{"formula": "Y2Ge3O9", "sg": "P63/mcm, no. 193", "xc": "HSE06", "computed band gap Eg [eV]": 5.38}
{"formula": "quadruple perovskite Cr4Cu3YO12", "xc": "r2SCAN+rVV10", "E_form [eV/atom]": -2.10}
{"formula": "MnAu2", "sg": "I4/mmm", "xc": "r²SCAN", "remark": "the magnetic order is undecided", "net magnetic moment μ [μB per atom]": 1.40, "expt.": "saturation moment per atom 1.16 μB (in a saturating field, field-induced ferromagnetic state, above 20 kOe)"}
{"formula": "NiZnSi2O6", "sg": "Pbca, no. 61", "xc": "r2SCAN+U", "bulk modulus B0 [GPa]": 85}
{"formula": "sulvanite (VCu3S4)", "xc": "r²SCAN", "volume [A^3/atom]": 19.4, "expt.": "volume 19.59 Å³/atom (diffraction)"}
{"formula": "sigma-phase Rh4Ta11", "xc": "r²SCAN", "shear modulus μ [GPa]": 99, "Young's modulus (Y) [GPa]": 261}
{"formula": "intermetallic Au3Zn", "sg": "Cmce, no. 64", "xc": "r²SCAN", "net magnetic moment μ [μB per atom]": 0.00}
{"formula": "La4Ga6O15 (lanthanum gallium oxide)", "sg": "Ima2, no. 46", "xc": "HSE06", "computed minimum direct band gap [eV]": 4.76, "density ρ [g/cm³]": 5.95, "decomposition energy (negative if stable) [meV/atom]": 8}
{"formula": "Si4Se3", "sg": "Pmmn, no. 59", "xc": "r²SCAN", "density ρ [g/cm³]": 3.33, "cohesive energy (E_coh) [eV/atom]": 4.01, "DOS at the Fermi level [per eV per atom]": 0.039}
{"formula": "Cr8TiMo7F48 (chromium titanium molybdenum fluoride)", "sg": "R-3, no. 148", "xc": "r2SCAN+U", "shear modulus μ [GPa]": 31, "Young's modulus (Y) [GPa]": 71}
{"formula": "Hf3CuO (hafnium copper oxide)", "sg": "Cmcm, no. 63", "case": "(010) surface plane", "xc": "r²SCAN", "remark": "on (010), next to Cu and Hf", "kinetic barrier to dissociation of surface-bound N2 with the r2SCAN meta-GGA [eV]": 0.09, "energy of the N2 dissociation transition state with the r2SCAN functional [eV]": -3.288}
{"formula": "Al4GeC4", "sg": "P63mc", "xc": "r²SCAN", "density ρ [g/cm³]": 3.64, "decomposition energy (negative if stable) [meV/atom]": 118, "cohesive energy (E_coh) [eV/atom]": 5.47}
{"formula": "CsCl-type CdLa", "xc": "r²SCAN", "volume [A^3/atom]": 30.4, "expt.": "volume 29.66 Å³/atom (diffraction)"}
{"formula": "Ba3Lu2O6 (barium lutetium oxide)", "sg": "I4/mmm, no. 139", "case": "Na in an interstitial position", "xc": "the study of a defect (r2SCAN, against HSE06's band edges)", "energy of formation of the defect with the Fermi energy at the gap centre, in the growth limit that favours it [eV]": 0.01, "midgap interstitial formation energy E_form relative to the elemental phase [eV]": 0.01}
{"formula": "intermetallic LaAuCd", "sg": "P-62m, no. 189", "xc": "r²SCAN", "shear modulus μ [GPa]": 24, "Young's modulus (Y) [GPa]": 64}
{"formula": "intermetallic LiMgPtAl", "sg": "F-43m, no. 216", "xc": "r²SCAN", "net magnetic moment μ [μB per atom]": 0.00}
{"formula": "NaCH2ON5·2H2O", "sg": "C2/c, no. 15", "xc": "HSE06", "computed band gap Eg [eV]": 5.06}
{"formula": "intermetallic Ni2Ga", "sg": "P63/mmc, no. 194", "xc": "r²SCAN", "volume [A^3/atom]": 11.4}
{"formula": "Cu2NiMnO4", "sg": "P2/m", "xc": "r2SCAN+U", "maximum local moment m_max [Bohr magnetons]": 2.78, "Js [T]": 0.00, "energy of the lowest non-ferromagnetic order relative to the ferromagnetic state [meV per magnetic atom]": -17}
{"formula": "ScGe", "sg": "Pnma", "case": "(110) surface", "xc": "r²SCAN", "surface energy per unit area [J/m^2]": 1.21}
{"formula": "Sr3IrO6 (strontium iridium oxide)", "sg": "P21/c, no. 14", "xc": "r²SCAN", "maximum local moment m_max [Bohr magnetons]": 1.19, "Js [T]": 0.00, "energy of the lowest non-ferromagnetic order relative to the ferromagnetic state [meV per magnetic atom]": -28}
{"formula": "Li2HgSiSe4", "sg": "I-42m", "case": "(101) surface", "xc": "r2SCAN+rVV10", "remark": "perhaps lowered by a distortion", "surface energy per unit area [J/m^2]": 0.59}
{"formula": "CaCu5-type LaNi5", "sg": "P6/mmm", "xc": "r²SCAN", "net magnetic moment μ [μB per atom]": 0.30}
{"formula": "Ta2MnFe3", "sg": "P63/mmc", "xc": "r²SCAN", "density ρ [g/cm³]": 11.97, "decomposition energy (negative if stable) [meV/atom]": 26, "cohesive energy (E_coh) [eV/atom]": 5.60, "DOS at the Fermi level [per eV per atom]": 0.76}
{"formula": "WO3 (tungsten oxide)", "sg": "P21/c, no. 14", "xc": "an optimally tuned hybrid with spin-orbit coupling", "computed band gap Eg [eV]": 3.41, "expt.": "WO3 (phase not stated): band gap 2.7 eV (indirect, approximate)"}
{"formula": "Hf4C3O", "sg": "Cmmm, no. 65", "case": "(201) surface plane", "xc": "r²SCAN", "work function Φ [eV]": 2.84}
{"formula": "Pt5ZnAs", "sg": "P4/mmm", "xc": "r²SCAN", "net magnetic moment μ [μB per atom]": 0.00}
{"formula": "Ca2TiO4 (calcium titanium oxide)", "sg": "Pbam, no. 55", "xc": "r²SCAN", "E_form [eV/atom]": -3.36}
{"formula": "intermetallic NbAl3", "sg": "Pm-3m, no. 221", "xc": "r²SCAN", "computed band gap Eg [eV]": 0.00, "expt.": "NbAl3 (tI8 (Al3Ti type), I4/mmm): band gap 0 eV (a metal, no gap)"}
{"formula": "Ti3Si4 (titanium silicide)", "sg": "Cmcm, no. 63", "case": "(010) surface plane", "xc": "r²SCAN", "work function Φ [eV]": 4.08}
{"formula": "Mn5Al8", "sg": "I-43m", "case": "(100) surface", "xc": "r²SCAN", "work function Φ [eV]": 4.13}
{"formula": "CaGeO3", "sg": "I41/a", "xc": "r²SCAN", "computed band gap Eg [eV]": 3.43}